| compound | space group | case | theory | remark | result | experiment |
|---|---|---|---|---|---|---|
| VCoSi | F-43m | under uniaxial strain of +3% in the [001] direction, other dimensions fixed | AM05 | without LO-TO splitting | top optical phonon 371 cm-1 | - |
| TaNbWC<sub>3</sub> | P-62c | - | DFT-PBE | - | volume 11.8 Å³/atom | - |
| β-CrPO<sub>4</sub> | Cmcm | -1.5% isotropic strain within the (001) plane | DFT-r2SCAN | not the ground state | lattice constant a 5.092 Å; lattice constant b 7.659 Å; lattice constant c 6.225 Å; density 4.021 g/cm³; mean distance to the nearest neighbour 1.594 Å; shortest distance from P to its first shell of neighbours 1.501 Å | CrPO4 (Cmcm): a = 5.165, b = 7.75, c = 6.131 Å (on the paper's own axes) |
| Cd<sub>3</sub>B<sub>2</sub>Pb<sub>3</sub>C<sub>2</sub> | P-6m2 | - | PET-OMAD-S (machine-learned potential) | - | bulk modulus 71 GPa | - |
| 2H-Ag | - | [0001] axis strained uniaxially by -0.5% | DFT-PBE | - | lattice constant a 2.941 Å; lattice constant c 4.759 Å; density 10.05 g/cm³; mean distance to the nearest neighbour 2.923 Å; shortest distance from Ag to its first shell of neighbours 2.923 Å; longest distance from Ag to its first shell of neighbours 2.941 Å | unstrained Ag (P63/mmc): a = 2.93, c = 4.79 Å (diffraction); unstrained Ag (phase not stated): density 10.5 g/cm³ (293 K, cubic) |
| AgLuS<sub>2</sub> | R-3m | - | DFT-PBEsol | - | mean electron mass 0.57 m_e | - |
| Hf<sub>2</sub>PdH<sub>2</sub> | I4/mmm | - | revTPSS | - | density of states within about 0.2 eV of the Fermi level 0.669 states/eV per atom | - |
| 2H-WTe<sub>2</sub> | - | - | rev-vdW-DF2 | - | density 9.539 g/cm³; mean distance to the nearest neighbour 2.737 Å; lattice constant a 3.536 Å; lattice constant c 14.12 Å; mean distance from the Te site to its 3 nearest neighbours 2.737 Å | WTe2 (Pmn21): density 9.43 g/cm³ |
| MnSe | P4/nmm | on the lattice of FeSe | rev-vdW-DF2 | - | net moment 0.69 μB/atom | - |
| HfZrSe3Te | P3m1 | - | rev-vdW-DF2 | - | density of states within about 0.2 eV of the Fermi level 0.201 states/eV per atom | - |
| AlGaO<sub>3</sub> | R-3 | -1.5% isotropic strain within the (0001) plane | DFT-PBEsol | - | hole mass (harmonic mean over directions) 1.583 m_e; energy relative to the unstrained cell 7.043 meV/atom; mean in-plane stress, positive in tension -8.023 GPa | - |
| InBNP | Amm2 | - | rVV10 | - | energy of formation 0.60 eV/atom | - |
| ordered Ge<sub>0.7</sub>Si<sub>0.3</sub> | R3m | under 2 GPa pressure | DFT-PBEsol | - | mean electron mass 0.21 m_e | - |
| InGa<sub>3</sub>Al<sub>2</sub>N<sub>6</sub> | P3m1 | +0.75% isotropic strain within the (0001) plane | PBE+D4 | - | hole mass (harmonic mean over directions) 0.692 m_e | - |
| GeSb<sub>2</sub>Te<sub>4</sub> | - | isolated sheet, uniaxially strained by +1% along a shortest lattice vector | DFT-PBE | - | energy relative to the unstrained cell 0.470 meV/atom; uniaxial stress, positive in tension 0.800 N/m | - |
| Ti<sub>8</sub>Co<sub>7</sub>Al<sub>15</sub> | Imm2 | - | DFT-PBE | - | volume 14.1 Å³/atom | - |
| ordered Ta<sub>0.5</sub>Nb<sub>0.5</sub>P | P-6m2 | - | DFT (LDA) | - | density of states within about 0.2 eV of the Fermi level 0.185 states/eV per atom; mean Fermi velocity 3.488 10⁵ m/s | - |
| CsAuSe | Cmcm | - | PBE+SOC | - | mean electron mass 0.41 m_e | - |
| GdNaInHg | P4/nmm | - | DFT-PBE | - | energy of formation -0.33 eV/atom | - |
| TiTaNbN3 | P3m1 | - | PET-OMAD-S (machine-learned potential) | - | lowest optical phonon at the zone centre (negative if imaginary) 113.9 cm⁻¹ | - |
| IrAl<sub>3</sub> | R-3m | [1-100] axis strained uniaxially by -2.4% | vdW-DF-cx | doubtful | mean Fermi velocity 6.435 10⁵ m/s | - |
| Ag3NO4 | P-43n | - | DFT-PBEsol | - | volume 12.4 Å³/atom | - |
| SnSi5 | C2/m | - | HSE06@PBE | - | calculated band gap 0.83 eV | - |
| ordered Sn<sub>1.5</sub>Si<sub>0.5</sub>C | P3m1 | - | rVV10 | - | lattice constant a 3.312 Å; lattice constant c 12.47 Å; density 5.722 g/cm³; mean distance to the nearest neighbour 2.156 Å; shortest distance from Si to its first shell of neighbours 2.054 Å; longest distance from Si to its first shell of neighbours 2.054 Å | - |
| NbW<sub>2</sub>O<sub>8</sub> | Cmmm | - | DFT-PBE | - | lattice constant a 6.495 Å; lattice constant b 10.47 Å; lattice constant c 3.836 Å; density 7.496 g/cm³; mean distance to the nearest neighbour 1.948 Å | - |
| LiRuN | P63mc | +2.4% biaxial strain in the (0001) plane, other dimensions held | DFT-PBEsol | - | lowest optical phonon at the zone centre (negative if imaginary) 49.90 cm⁻¹ | - |
| W<sub>2</sub>MoSi<sub>6</sub> | C2/m | ε<sub>biax</sub> = +1% in the (010) plane, all other strains zero | DFT-r2SCAN | - | density of states within about 0.2 eV of the Fermi level 0.074 states/eV per atom; energy relative to the unstrained cell 4.908 meV/atom; mean in-plane stress, positive in tension 5.726 GPa | - |
| L12 AuCu<sub>3</sub> | Pm-3m | ε<sub>biax</sub> = +1.6% in the (001) plane, all other strains zero | PET-OMat-S (machine-learned potential) | - | energy relative to the unstrained cell 6.055 meV/atom; mean in-plane stress, positive in tension 4.309 GPa | - |
| TiCrSe<sub>3</sub> | R3c | - | DFT (LDA) | - | net moment 0.43 μB/atom | - |
| CaCdGeP2 | P63mc | +2% uniaxial strain along [11-20], other dimensions held | DFT-r2SCAN | - | energy relative to the unstrained cell 2.874 meV/atom; uniaxial stress, positive in tension 1.939 GPa | - |
| ordered Si<sub>0.125</sub>Ge<sub>0.875</sub> | P3m1 | - | Tersoff (force field) | - | lowest optical phonon at the zone centre (negative if imaginary) 74.57 cm⁻¹ | - |
| tetragonal perovskite SrSnO<sub>3</sub> | - | under uniaxial strain of +2.25% in the [001] direction, other dimensions fixed | DFT-PBEsol | - | energy relative to the unstrained cell 5.429 meV/atom; uniaxial stress, positive in tension 5.991 GPa | - |